- LiAg2Al [P4/mmm]: DFT-PBE V/N 16.0 Å³/atom [experiment: LiAg2Al (Fm-3m): volume = 15.74 Å³/atom (diffraction)]
- ordered In0.25Ga0.75As [R3m]: GFN1-xTB (tight binding) V/N 24.3 Å³/atom
- Pd5InAs [P4/mmm]: MACE-MPA-0 (machine-learned potential) V/N 16.7 Å³/atom
- ordered Mg0.5Zn0.5O [R-3m]: PET-OMat-S (machine-learned potential) V/N 9.9 Å³/atom
- ordered ZnSe0.75Te0.25 [Cm]: DFT-PBE V/N 25.3 Å³/atom
- rhombohedral Ba2BiTaO6, under biaxial strain of +0.8% in the (10-10) plane: PET-OMAD-S+D3(BJ) (machine-learned potential) (remark: doubtful: the cells may differ in a second way, such as a distortion that only some of them made, so their differences needn't come from the stated change) V/N 15.3 Å³/atom
- MoZrSe4 [P-6m2], +2% biaxial strain in the (0001) plane: GFN1-xTB (tight binding) (remark: doubtful: it relaxed to a cell whose proportions differ from the given one's by over 8%) V/N 22.7 Å³/atom
- TiRu2IrO8 [Cmm2]: PET-OMat-S (machine-learned potential) V/N 10.8 Å³/atom
- RbC8 (rubidium graphite) [P6/mmm]: DFT-PBE V/N 13.9 Å³/atom
- ordered W0.5Mo0.5Ru3 [P-6m2]: PET-OMAD-S (machine-learned potential) V/N 13.8 Å³/atom
- PbGeSi14 [P-42m]: DFT-PBE V/N 21.7 Å³/atom
- rhombohedral potassium niobium oxide: SevenNet-0 (machine-learned potential) V/N 13.7 Å³/atom [experiment: KNbO3 (P4mm): volume = 12.98 Å³/atom (diffraction)]